Calculated properties

r2SCAN run on zirconium iridium silicide ZrIr2Si2 (space group P4/nmm) finished: field gradient Vzz (Zr) = 4.77 ×10²¹ V/m², field gradient's asymmetry (Zr) = 0.00, quadrupole coupling size (Zr) = 20.3 MHz, highest NQR line (Zr) = 6.09 MHz
r2SCAN run on intermetallic Pd3Pt2Cu3 (space group Immm) finished: states at the Fermi level = 0.70 per eV per atom
r2SCAN run on yttrium cobalt arsenide YCo2As2 (space group P4/nmm) finished: resistivity times mean free path along worst axis = 36.9 ×10⁻¹⁶ Ω m², spin polarisation of current = 26 %
r2SCAN run on strontium ruthenium oxide Sr4Ru3O10 (space group I4/mmm) finished: mean Bader charge (Sr) = 1.62 e, mean Bader charge (Ru) = 1.85 e, mean Bader charge (O) = -1.20 e
r2SCAN run on intermetallic Sc3CoIn2 (space group P4/mmm) finished: theoretical band gap = 0.00 eV
r2SCAN+rVV10 run on intermetallic Ca2NiZn (space group R3m) finished: colour CIELAB (L*) = 83, colour CIELAB (a*) = -3, colour CIELAB (b*) = 4, colour CIELAB (C*) = 5
r2SCAN+rVV10 run on niobium molybdenum sulfide NbMoS4 (space group P-6m2) finished: plasma frequency = 0.82 eV, rms Fermi velocity = 1.73 ×10⁵ m/s, resistivity times mean free path = 159 ×10⁻¹⁶ Ω m², lowest plasma frequency = 0.80 eV, highest plasma frequency = 0.86 eV, resistivity times mean free path along best axis = 141 ×10⁻¹⁶ Ω m²
r2SCAN run on Ba3Ag2In9 (space group Immm) finished: permittivity at 633 nm (ε1) = -5.2, permittivity at 633 nm (ε2) = 26
r2SCAN run on NbNiGe (space group Pnma) finished: states at the Fermi level per eV per atom of its element (Nb 4d) = 0.82, states at the Fermi level per eV per atom of its element (Ni 3d) = 0.61, states at the Fermi level per eV per atom of its element (Ge 4s) = 0.010, states at the Fermi level per eV per atom of its element (Ge 4p) = 0.14
r2SCAN run on intermetallic Mg2AgIn (space group Pmm2) finished: absorption of a small sphere in water (400 to 700 nm) = 9.1 μm²/μm³, absorption of a small sphere in water (700 to 1350 nm) = 2.2 μm²/μm³
r2SCAN run on yttrium nickel iridium boride YNiIr2B2 (space group Cmmm) finished: volume = 12.6 Å³ per atom
r2SCAN run on ErAgSn (space group P63mc) finished: mean Bader basin volume (Er) = 17.4 Å³, mean Bader basin volume (Ag) = 23.4 Å³, mean Bader basin volume (Sn) = 28.8 Å³
r2SCAN run on intermetallic Mg5Ag5Zn2 (space group R-3m) finished: unscreened plasma energy of free electrons = 6.83 eV, least unscreened plasma energy over polarisations = 5.64 eV, lowest plasmon = 8.69 eV, plasmonic quality −ε1/ε2 at 633 nm = 1.1, sunlight absorbed by an opaque piece = 21 %, daylight through a 10 nm film = 27 %
r2SCAN run on MgO5SiTi (space group P1) finished: energy above hull = 57 meV/atom, cohesive energy = 6.27 eV/atom, density = 3.54 g/cm³
r2SCAN run on delta-AuSn (space group P63/mmc) finished: shear modulus = 23.1 GPa, Young's modulus = 63.7 GPa, Poisson ratio = 0.38, density = 11.4 g/cm³, hydrostatic bulk modulus = 85.4 GPa, universal anisotropy index = 1.1 [lab value: Young's modulus = 87 GPa (δ, bulk specimen, nanoindentation), Poisson's ratio = 0.3 (hexagonal, resonance), density = 11.6 g/cm³ (NiAs type)]
r2SCAN run on CaMoON2 (space group P1) finished: hydrostatic bulk modulus = 125 GPa